Calculated properties

crystal & space group & theory & volume per atom [Å³ per atom] & measured \\
\hline
arsenic trioxide & Pnn2 & PBE & 14.8 & As2O3 (P21/c): volume 15.41 Å³/atom (diffraction) \\